In the lab, ZnGeAs2 (I-42d) shows a band gap of 1.15 eV.
Q: What does DFT-HSE06 give for chalcopyrite ZnGeAs2?
A: The theoretical band gap is 1.03 eV.

Q: What does DFT-HSE06 give for monoclinic AgBaN (No. 15) (ε_[010] = +1.2%, uniaxial)?
A: The theoretical band gap is 1.23 eV.

Task: estimate the M06-2X result for CsSnBr3 (P4/mbm) (+3% biaxial strain in the (001) plane, other dimensions held).
Answer: theoretical band gap 3.49 eV

Task: estimate the HISS result for C2H2N2S2 (Pbca) (at 4.5 GPa) (remark: doubtful: the cells may differ in a second way, such as a distortion that only some of them made, so their differences needn't come from the stated change).
Answer: theoretical band gap 4.03 eV

Task: estimate the MS-PBEl result for HfNb2MoC4 (C2/m) (-0.75% uniaxial strain along [001]).
Answer: theoretical band gap 0.00 eV

Q: What does DFT-HSE06 give for Pb2BiNbO6 (R3)?
A: The theoretical band gap is 3.07 eV.

Experimentally, unstrained MoO3 (orthorhombic alpha-MoO3, Pnma) has a band gap of 3.2 eV.
Q: What does M06 give for MoO3-II (P21/m) (-1.5% biaxial strain in the (001) plane)?
A: The theoretical band gap is 3.86 eV.

Q: What does rev-vdW-DF2 give for trigonal ordered TaReSe2.5Te1.5 (No. 156)?
A: The theoretical band gap is 0.00 eV.

Task: estimate the rVV10 result for hexagonal Mn3VNb2 (No. 194) (120° spin structure).
Answer: theoretical band gap 0.00 eV

Task: estimate the PBEsol+DMFT result for trigonal SnMo2S6 (No. 164).
Answer: theoretical band gap 0.00 eV

Q: What does DFT (LDA) give for C22H24S2 (P-1) (at 2 GPa)?
A: The theoretical band gap is 2.48 eV.

Task: estimate the r2SCAN0 result for SbAs3Te6 (P21/m) (+3.6% biaxial strain in the (001) plane, other dimensions held).
Answer: theoretical band gap 1.35 eV

Task: estimate the DFT-PBEsol result for Nb6V (R-3) (+0.75% biaxial strain in the (0001) plane).
Answer: theoretical band gap 0.00 eV

In experiments on Bi2Te3 (R-3m), the band gap is 0.13 eV (298 K).
Q: What does DFT-PBEsol give for tetragonal Bi2Te3 (No. 109)?
A: The theoretical band gap is 0.00 eV.

When unstrained CuSrO2 (phase not stated) is measured, the optical gap is 1.8 eV (charge-transfer gap).
Q: What does DFT-PBEsol give for tetragonal CuSrO2 (-3.6% (100) biaxial strain, out-of-plane dimension fixed)?
A: The theoretical band gap is 0.00 eV.

Experiment gives HgS (P3121) a band gap of 2.0 eV (hexagonal, 300 K).
Q: What does DFT (LDA) give for trigonal HgS (No. 152)?
A: The theoretical band gap is 0.00 eV.

Measurements on LaGaO3 (Pnma) find a band gap of 4.4 eV.
Task: estimate the r2SCANh result for LaGaO3 (Pm-3m).
Answer: theoretical band gap 4.64 eV

Q: What does rVV10 give for C8H16N2O8S2 (P-1) (-1.5% uniaxial strain along [001], other dimensions held)?
A: The theoretical band gap is 3.10 eV.

Task: estimate the DFT-r2SCAN result for orthorhombic Al12W2NbTi (No. 47) (ε_[100] = +1%, uniaxial).
Answer: theoretical band gap 0.00 eV

Experiment gives N2 (Pa-3) an optical gap of 8.5 eV (film, 6 K, VUV absorption).
Q: What does DD-PBE0 give for gamma-nitrogen (N)?
A: The theoretical band gap is 14.26 eV.

Task: estimate the DFT-PBEsol result for tetragonal Co2Mn2Y (No. 139) (fixed YTi2Co2 cell).
Answer: theoretical band gap 0.00 eV

Task: estimate the PBEsol+DMFT result for CuPtF6 (P-1).
Answer: theoretical band gap 2.55 eV

Task: estimate the HSE12 result for monoclinic Bi3As5Te6 (No. 6) (+2% (001) biaxial strain, out-of-plane dimension fixed).
Answer: theoretical band gap 0.00 eV

Task: estimate the DFT-HSE06 result for triclinic C4H12I4N2 (No. 2) (external pressure of 3 GPa).
Answer: theoretical band gap 2.63 eV